{"compound": "LiBaSF", "space_group": "P4/nmm", "method": "r2SCAN", "magnetic moment [μ_B/atom]": 0.0}
{"compound": "marcasite lithium superoxide", "space_group": "No. 58", "method": "r²SCAN+rVV10", "mass density [g/cm3]": 2.46, "E_compound − E_competing phases [meV per atom]": 30, "crystal binding energy relative to isolated atoms [eV atom⁻¹]": 3.48}
{"compound": "Na2CdO2", "space_group": "P21/c", "method": "HSE06", "calculated Eg (direct) [eV]": 2.06}
{"compound": "Ag2GaMnO4", "space_group": "No. 12", "method": "r2SCAN", "magnetic moment [μ_B/atom]": 0.0}
{"compound": "InSiTe3", "space_group": "No. 148", "method": "PBE", "volume per atom [Å^3/atom]": 35}
{"compound": "dihafnium sulfide (Hf2S)", "space_group": "No. 194", "method": "r²SCAN+D4", "mass density [g/cm3]": 11.32, "E_compound − E_competing phases [meV per atom]": 118, "electronic density of states at the Fermi level N(EF) [per eV per atom]": 0.79, "expt.": "density = 11 g/cm³ (x-ray)"}
{"compound": "Y6Co2Ga", "space_group": "Immm", "method": "r2SCAN", "mass density [g/cm3]": 5.35, "E_compound − E_competing phases [meV per atom]": 19, "crystal binding energy relative to isolated atoms [eV atom⁻¹]": 4.33, "electronic density of states at the Fermi level N(EF) [per eV per atom]": 0.65}
{"compound": "Be3PN", "space_group": "I212121", "method": "r2SCAN", "ΔHf [eV atom⁻¹]": -0.6}
{"compound": "trilithium tantalate (Li3TaO4)", "space_group": "No. 31", "method": "HSE06", "calculated Eg (direct) [eV]": 7.24, "expt.": "Li3TaO4 (alloy, Fm-3m): smallest direct gap = 4.95 eV (diffuse reflectance)"}
{"compound": "Cr2S8TlV3", "space_group": "No. 8", "method": "r2SCAN", "largest atomic magnetic moment [μ_B]": 2.74, "μ0M [T]": 0.18, "energetic preference for ferromagnetism over the lowest-lying alternative ordering [meV per magnetic atom]": -27}
{"compound": "potassium tetraselenoantimonate (K3SbSe4)", "space_group": "No. 217", "method": "PBE", "volume per atom [Å^3/atom]": 34, "expt.": "K3SbSe4 (R3c): volume = 31.74 Å³/atom (diffraction)"}
{"compound": "I2Pb6Te5", "space_group": "No. 2", "method": "HSE06", "calculated Eg (direct) [eV]": 1.55}
{"compound": "CeCuGdNi", "space_group": "No. 38", "method": "r2SCAN", "bulk modulus B [GPa]": 59}
{"compound": "H3NY2", "space_group": "No. 164", "method": "r²SCANh", "ΔHf [eV atom⁻¹]": -1.1}
{"compound": "BaLi2Te2", "space_group": "No. 164", "method": "HSE06", "calculated Eg (direct) [eV]": 3.35}
{"compound": "Ag2CaFe2S5", "space_group": "No. 36", "method": "r2SCAN", "ΔHf [eV atom⁻¹]": -0.7}